First-principles data

When zincblende CdS (#216) is calculated with RPBE, the theoretical direct gap E_g^dir is 1.13 eV. As measured, CdS (F-43m) has a band gap of 2.4 eV (sphalerite).

We ran HSE06 hybrid DFT on orthoferrite SmFeO3 (Pnma) and found that its cell volume per atom is 11.6 Å^3/atom. In the lab, it shows a volume of 11.63 Å³/atom (diffraction).